DFT results

According to PBE, tetragonal NbZrO4 (P-4m2) has a V/N of 11.2 Å³/atom.
At the r²SCAN+rVV10 level, SnPd4Te5Se5 (P3m1) shows a V/N of 23.2 Å³/atom.
At the PBEsol level, LaBN2 (P-1) (-3% biaxial strain in the (010) plane) shows a V/N of 12.0 Å³/atom. In experiments on unstrained LaBN2 (P-1), the volume is 12.64 Å³/atom (diffraction).
According to PBE, tetragonal Ga4P2AsSb (P-42m) has a V/N of 23.7 Å³/atom.
At the r2SCAN level, trigonal Ti3V3C4 (P3m1) (remark: doubtful) shows a V/N of 11.4 Å³/atom.
At the PET-OMat-S (machine-learned potential) level, Ga2CS (R3m) (+1% uniaxial strain along [0001]) shows a V/N of 16.6 Å³/atom.
At the LDA level, trigonal GeBi2Sb2Te7 (P3m1) (-1.5% isotropic strain within the (0001) plane) shows a V/N of 29.8 Å³/atom.
According to SevenNet-l3i5 (machine-learned potential), tetragonal Hf5Nb3C8 (P4/mmm) (P4/mmm-ordered, unlike-pair fraction 17%) has a V/N of 12.1 Å³/atom.